SrSiN2 [#64]; GGA-PBEsol; V/N 13.6 Å³/atom [experiment: SrSiN2 (P21/c): volume = 13.71 Å³/atom (150 K, diffraction)]